{"compound": "ScGaAs2O8", "space_group": "P-4", "method": "PBEsol", "formation energy from the elements [eV per atom]": -1.80}
{"compound": "gallium aluminum arsenide (Ga5AlAs6)", "space_group": "Cm", "system": "+0.8% uniaxial strain along [001]", "method": "PBEsol", "longest As–X distance (X = first-shell neighbor) [Å]": 2.473, "⟨ε_⊥⟩ [%]": -0.191}
{"compound": "Li4H3O3Cl", "space_group": "P2_1/m", "method": "PBE", "static k value": 4.8}
{"compound": "indium gallium aluminum phosphide (In2Ga2AlP5)", "space_group": "R3m", "system": "at 0.5 GPa", "method": "SCAN", "m_e* [mₑ]": 0.12}
{"compound": "hafnium zirconium oxide (HfZr3O8)", "space_group": "Pmm2", "system": "+3% biaxial strain in the (010) plane", "method": "PBEsol", "V/N [A^3/atom]": 11.5}
{"compound": "cadmium mercury sulfide (CdHgS2)", "space_group": "P3m1", "system": "+1.5% biaxial strain in the (0001) plane", "method": "PBE0@PBE", "calculated E_g [eV]": 1.84}
{"compound": "MgZnO2", "space_group": "R-3m", "system": "+1.5% uniaxial strain along [11-20]", "method": "r2SCAN", "unit-cell parameter c [Å]": 29.25, "theoretical density [g/cm3]": 5.273, "mean nearest-neighbour distance [Å]": 2.099, "shortest bond length from O to its first coordination sphere [Å]": 2.089, "longest O–X distance (X = first-shell neighbor) [Å]": 2.155, "⟨ε_⊥⟩ [%]": -0.368}
{"compound": "Lu-In compound LuIn3", "space_group": "Pm-3m", "system": "on the lattice of LaIn3", "measured": "unstrained LuIn3 (AuCu3 type, Pm-3m): Debye temperature = 151 K (single crystal, Bloch-Grüneisen fit to resistivity)", "method": "PBEsol", "polycrystalline longitudinal sound velocity [km s⁻¹]": 2.502, "transverse elastic wave velocity in the polycrystal [km s⁻¹]": 1.306, "θ_D^el [K]": 146.6}
{"compound": "WSiC2", "space_group": "Cm", "system": "+1% uniaxial strain along [100]", "method": "r2SCAN", "remark": "doubtful: the average over energy may be far from the value at the Fermi level itself, and can even change the other way", "density of states N(E) averaged over approximately E_F ± 0.4 eV [states/eV per atom]": 0.318}
{"compound": "Sn2ZnS2Se", "space_group": "Cm", "method": "LDA", "V/N [A^3/atom]": 22.6}
{"compound": "Ga2PN", "space_group": "P-4m2", "system": "at 8 GPa", "method": "PBEsol", "minimum optical phonon frequency ω_min at the Γ point (imaginary modes negative) [cm^-1]": 124.0}
{"compound": "trigonal Te", "space_group": "P3121", "measured": "C44 = 30.94 GPa (trigonal, single crystal, 298 K), Poisson's ratio = 0.33 (hexagonal), longitudinal speed of sound = 2610 m/s, or 2.61 km/s, transverse speed of sound = 1.41 km/s (polycrystal, 98% dense, ultrasonic pulse-echo), Debye temperature = 153 K (low temperature limit)", "method": "LDA", "C44 [GPa]": 49.13, "VRH Poisson's ratio": 0.240, "polycrystalline longitudinal sound velocity [km s⁻¹]": 3.335, "transverse elastic wave velocity in the polycrystal [km s⁻¹]": 1.950, "θ_D^el [K]": 202.6}